According to r2SCAN, Au(Ir) in cubic Laves phase Ir2Sr (1 in every 16 substituted) (remark: doubtful) has a near-Fermi-level density of states (DOS, window half-width ≈ 0.4 eV) of 0.787 states/eV per atom.

According to PBE, CaMnSi (P4/nmm) has a formation energy of -0.4 eV/atom.

At the MACE-MPA-0 (machine-learned potential) level, InN5Sc4 (C2/m) shows a formation energy of -1.5 eV/atom.

At the MACE-MPA-0 (machine-learned potential) level, Al2AsP (P3m1) shows a V/N of 22 A^3/atom.

At the PBE level, La(Ba) (13-fold site) in Ba5Si3 (P4/ncc) (1 in every 20 substituted) shows an energy of substitution of -0.1 eV.

According to PBE+D3(BJ), a free-standing 2D crystal of MoS4Ta (C2/m) (layer count 2) has an avg. NN distance r_NN of 2.423 angstrom, a thickness d from the bottommost to the topmost atom of 9.130 angstrom and a mean interlayer distance of 5.986 angstrom.

According to LDA, neutral V(La) in B1 lanthanum antimonide (32-atom host supercell, Sb-rich regime) (remark: doubtful: it includes the strain energy of another functional's geometry) has a defect formation enthalpy ΔH_f of 3.1 eV.

According to vdW-DF-C09, GeSiTi (Imm2) (remark: doubtful: it includes the strain energy of another functional's geometry) has a formation energy of -0.4 eV/atom.

According to PBEsol, a (110)-oriented surface of Fe3Ni2 (C2/m) (film thickness 11.3 Å) has a work function Φ of 4.8 eV.

According to TPSS, a free-standing 2D crystal of aluminum trichloride (AlCl3) (C2/m) (layer count 2) has an EA of 2.2 eV.

At the SevenNet-l3i5 (machine-learned potential) level, neutral F(i) in rutile titania (P42/mnm) (24-atom host supercell, Ti-rich regime) shows a defect formation enthalpy ΔH_f of 0.7 eV.

According to PBEsol, HgMgS2 (P3m1) has a hole effective mass (harmonic mean over directions) of 0.301 m₀.

In the lab, Al0.5Ga1.5O3 (alloy, monoclinic beta, C2/m) shows a band gap of 5.15 eV (film, XPS energy loss onset). At the revTPSS level, neutral V(Ga) (site 3 of 3) in AlGa3O6 (Cm) (30-site supercell) shows a computed largest energy gap near the Fermi level of 2.375 eV and a computed electronic gap between occupied and empty levels of 0.137 eV.

At the PBEsol level, As4GaIn4P (Imm2) shows a lowest ω_opt(Γ) (< 0 if imaginary) of 43.50 cm⁻¹.

At the PBEsol level, neutral Nb(Ta) (site 4 of 5) in N6NbTa5 (Pm) (24-site supercell) shows a near-Fermi-level density of states (DOS, window half-width ≈ 0.4 eV) of 0.116 states/eV per atom.

According to PBE, a (010)-oriented surface of Al4As3Sb (Cm) (film thickness 6.2 Å) has a specific surface energy of 0.7 J/m^2.

According to HSE06@PBE, a free-standing 2D crystal of ILuPTl (R3m) (layer count 3) (remark: doubtful) has an ionization energy of 5.7 eV.

At the PBEsol level, C5Ta4Zr (C2/m) shows a cell parameter a of 10.51 angstrom, a b of 3.167 angstrom, a lattice constant c of 7.763 angstrom, a crystal density of 12.93 g/cc, an avg. NN distance r_NN of 2.217 angstrom and a conventional unit-cell parameter β of 119.5 deg.

According to PET-MAD-S 1.6 (machine-learned potential), Ga2S2Se (Cc) has a V/N of 23 A^3/atom.

At the PBE level, AsO8PV2 (Amm2) shows a V/N of 12 A^3/atom.

When undoped Al2O5Si (Pnma) is measured, the band gap is 9.1 eV (single crystal, XPS valence edge plus core-level electron energy loss onset). According to HSE06@PBE, neutral V(Al) (4-fold site) in sillimanite (Al2O5Si) (32-site supercell) has a computed largest energy gap near the Fermi level of 4.253 eV, a computed electronic gap between occupied and empty levels of 2.046 eV, a net spin magnetic moment per cell of 3 Bohr magnetons and a highest spin magnetic moment among all atomic sites of 0.482 Bohr magnetons.

According to optB86b-vdW, Hf4NiP (P4/mcc) (remark: doubtful: it includes the strain energy of another functional's geometry) has a formation energy of -0.7 eV/atom.

At the HSE06@PBE level, a (11-20)-oriented surface of AsGa2P (P3m1) (film thickness 3.9 Å) shows an EA of 3.5 eV.

At the PBE level, a neutral Se vacancy (5-fold site) in Ni6MnSe8 (Fm-3m) (30-atom cell) (remark: doubtful) shows a net spin magnetic moment per cell of 4.617 Bohr magnetons.

According to PBEsol, CInNbSc (P-6m2) has a near-Fermi-level density of states (DOS, window half-width ≈ 0.4 eV) of 0.399 states/eV per atom.

At the r2SCAN level, Cr7W6 (R-3m) shows a near-Fermi-level density of states (DOS, window half-width ≈ 0.4 eV) of 0.972 states/eV per atom.

At the PBE level, a (11-20)-oriented surface of BeMgO2 (P3m1) (film thickness 7.6 Å) shows an ionization energy of 5.3 eV.

At the r2SCAN+D3(BJ) level, a (010)-oriented surface of AlGaInP3 (Cm) (film thickness 3.9 Å) shows an ionization energy of 5.9 eV.

Measurements on La3Ni2B2N3 (I4/mmm) find a volume of 14.38 Å³/atom (diffraction). At the PET-OMat-S (machine-learned potential) level, La3Ni2B2N3 (I4/mmm) shows a V/N of 14 A^3/atom.

According to PBEsol, Cl6NiRb2Zn (P-3m1) has a formation energy of -1.4 eV/atom.

According to PBEsol, AlAs4Ga4P (Cm) has a smallest interatomic separation of 2.362 angstrom.

According to PBEsol, Zn(In) in AlGa2InO6 (R3) (1 in every 4 substituted) has a net spin magnetic moment per cell of 0.987 Bohr magnetons and a highest spin magnetic moment among all atomic sites of 0.080 Bohr magnetons.